Calculated properties

At the DFT (r2SCAN) level, Ba1 O2 Zn1 in P3_121 (remark: without LO-TO splitting) shows a highest optical phonon frequency at Γ of 629 cm^-1.
According to r2SCAN+U, Ba2 F6 Fe1 in Cmce (remark: without LO-TO splitting) has a highest optical phonon frequency at Γ of 478 cm^-1.
When Mn4Ta2O9 (P-3c1) is measured, the highest zone-centre phonon is 789 cm⁻¹ (polycrystal, 295 K, Raman). According to r2SCAN+U, Mn4Ta2O9 in P-3c1 (remark: without LO-TO splitting) has a highest optical phonon frequency at Γ of 781 cm^-1.
At the DFT (r2SCAN) level, B2 Co1 Mo2 in Immm (remark: without LO-TO splitting) shows a highest optical phonon frequency at Γ of 634 cm^-1.
At the DFT (r2SCAN) level, O4 Pb1 Zr1 in I4_1md (remark: without LO-TO splitting) shows a highest optical phonon frequency at Γ of 730 cm^-1.
At the DFT (r2SCAN) level, cubic double perovskite Ba2HoTaO6 (remark: has imaginary modes; without LO-TO splitting) shows a highest optical phonon frequency at Γ of 830 cm^-1.
According to DFT (r2SCAN), Ba3 Hf1 O9 Sn2 in P-3m1 (remark: without LO-TO splitting) has a highest optical phonon frequency at Γ of 783 cm^-1.
At the r2SCAN+rVV10 level, Ag1 Bi1 S4 Sn1 in Imma (remark: without LO-TO splitting) shows a highest optical phonon frequency at Γ of 318 cm^-1.
According to PBEsol+U, Mg1 O4 Rh1 Zn1 in Imma (remark: without LO-TO splitting) has a highest optical phonon frequency at Γ of 646 cm^-1.
At the r2SCAN+U level, F3 K2 Mn1 O4 S1 in Pbcn (remark: has imaginary modes; without LO-TO splitting) shows a highest optical phonon frequency at Γ of 1247 cm^-1.
According to DFT (r2SCAN), Ba1 Cu1 O7 V2 in Pnma (remark: without LO-TO splitting) has a highest optical phonon frequency at Γ of 1056 cm^-1.
At the r2SCAN+U level, BaMn(SO4)2 in R-3 (remark: without LO-TO splitting) shows a highest optical phonon frequency at Γ of 1161 cm^-1.